Simulation summary

Measurements on unstrained ZnS (F-43m) find an electron mass of 0.2 m_e (infrared cyclotron resonance in pulsed fields). At the vdW-DF-C09 level, hexagonal ZnS [#186] (+1.6% equibiaxial strain in (11-20)) shows a me* of 0.17 mₑ. At the PBE+D3 level, SnSiC2 [P3m1] (P3m1 order with 38% unlike pairs) shows a me* of 0.40 mₑ. At the GFN1-xTB (tight binding) level, W4Se7S [Cm] (-3% biaxial strain in the (001) plane) shows a me* of 0.50 mₑ. At the DFT (r2SCAN) level, orthorhombic MgCdGa2Al2O8 [#44] (uniaxial strain ∥ [100]: +2%, transverse dimensions constant) shows a me* of 0.30 mₑ. At the DFT (PBEsol) level, monoclinic YLuTa2O8 [#5] (uniaxial strain ∥ [010]: +1%) shows a me* of 1.44 mₑ. According to vdW-DF-cx, trigonal ordered In0.25Ga0.75S [#156] (+2% equibiaxial strain in (0001)) has a me* of 0.17 mₑ. At the DFT (PBEsol) level, monoclinic Zn2ZrTiO6 [#12] (+1% equibiaxial strain in (001)) shows a me* of 1.14 mₑ. At the DFT (PBE) level, ZrSiN2O [Cc] shows a me* of 2.10 mₑ. According to DFT (PBE), Ga3AlAs4 [Pmm2] (-1% biaxial strain in the (100) plane) has a me* of 0.04 mₑ. At the PBE+D3(BJ) level, tetragonal B2NP [#115] shows a me* of 0.27 mₑ. At the r2SCAN+D3(BJ) level, monoclinic MgSc2GeO6 [#14] shows a me* of 1.77 mₑ. At the DFT (PBE) level, monoclinic YInGaN3 [#12] (at 3 gigapascals) shows a me* of 0.13 mₑ. At the vdW-DF-cx level, tetragonal MgSnO2 [#99] shows a me* of 0.50 mₑ. At the PBE+D3(BJ) level, CSi2O6 [C2] shows a me* of 0.53 mₑ. According to DFT (PBE), GaAlSb2 [P3m1] (remark: doubtful: the gap is so narrow that the bands may be inverted) has a me* of 0.02 mₑ. At the DFT (PBEsol) level, PbGeSi4N8 [I-4] shows a me* of 0.41 mₑ.